Simulation summary

* Pd48BP15 (No. 8): r2SCAN formation enthalpy -0.5 eV/atom
* ordered Hg0.25Cd0.75Se (No. 215): DD-RSH-CAM with spin-orbit coupling calculated electronic band gap 1.3 eV
* rhombohedral dichromium triselenide (No. 148): r2SCAN volumetric mass density 5.53 g/cc, signed distance to the hull of all other phases (positive above) -26 meV/atom, cohesive energy per atom 3.75 eV/atom, DOS at the Fermi level 0.03 per eV per atom; vs expt.: Cr2Se3 (M (monoclinic, I2/m), C2/m): density 5.8 g/cm³; Cr2Se3 (phase not stated): cohesive energy 3.47 eV per atom (heats of formation)
* Nd2MgNi2(310) slab (No. 127), treated as non-magnetic: r2SCAN surface energy per unit area 1.1 J/m2
* FeTa2S6 (No. 162): r2SCAN+rVV10 E_exfol 22.1 meV Å⁻², E_exf (no vdW term) 4.8 meV Å⁻²
* Zr3Ge (P42/n), interstitial H: r2SCAN binding energy of a single interstitial H atom 1.03 eV, change in cell volume induced by one extra hydrogen atom 1.9 Å3, change in the cell's net magnetic moment due to a single hydrogen interstitial 0.46 μB
* SrCa7Ti8O24(112) slab (No. 119): r2SCAN surface energy per unit area 1.5 J/m2
* Dy2MnSbO7 (No. 74): r2SCAN+U (remark: 4f levels left out) calculated electronic band gap 0.7 eV
* A15 Zr3Sn (Pm-3n): r2SCAN shear modulus μ 48 GPa, elastic modulus (E) 126 GPa
* ScGaO3 (No. 12): r2SCAN bulk modulus B_0 161 GPa
* Ag12HgS6 (R-3): r2SCAN+rVV10 shear modulus μ 12 GPa, elastic modulus (E) 34 GPa
* Te3Se (C2/m), (110) surface: r2SCAN+rVV10 work function φ 4.9 eV
* Zr5NbC6 (No. 12), Si at infinite dilution: r2SCAN enthalpy of solution of Si substituting for C 2.16 eV, solution energy of Si on the C site at saturation 2.90 eV, Si_C defect relaxation volume ΔV_rel 11.8 Å3
* Sc2Mg2Pd (No. 139): r2SCAN volumetric mass density 3.85 g/cc, signed distance to the hull of all other phases (positive above) 23 meV/atom, cohesive energy per atom 3.50 eV/atom, DOS at the Fermi level 0.46 per eV per atom
* Y4Sb3Se (R-3m): r2SCAN magnetization M 0.0 μB/atom
* CaBN (No. 63): r2SCAN formation enthalpy -1.0 eV/atom
* NaAgGeO3 (No. 19): r2SCAN volumetric mass density 4.83 g/cc, signed distance to the hull of all other phases (positive above) 55 meV/atom, cohesive energy per atom 4.13 eV/atom
* Ni5AsSe2 (No. 139): r2SCAN+rVV10 bulk modulus B_0 55 GPa
* indium tellurate (In2TeO6) (No. 150): HSE06 bulk modulus calculated with the HSE06 hybrid functional 167 GPa, shear modulus (HSE06) 70 GPa, Young's modulus E from the HSE06 hybrid functional 185 GPa
* CuHg2InS4 (Pmn21): HSE06 calculated lowest direct bandgap 0.73 eV, bandgap calculated with spin–orbit coupling (SOC) 0.72 eV
* Ag8Sn3VTe4S8 (No. 42): r2SCAN+rVV10 bulk modulus B_0 52 GPa
* LiCuMnCl4 (No. 74): r2SCAN+U+rVV10 formation enthalpy -1.4 eV/atom
* W15InB16 (No. 5): r2SCAN volumetric mass density 15.06 g/cc, signed distance to the hull of all other phases (positive above) 125 meV/atom, cohesive energy per atom 7.15 eV/atom, DOS at the Fermi level 0.36 per eV per atom
* KCuO (I4/mmm): r2SCAN+U volume 20 Å³ per atom; vs expt.: volume 19.82 Å³/atom (diffraction)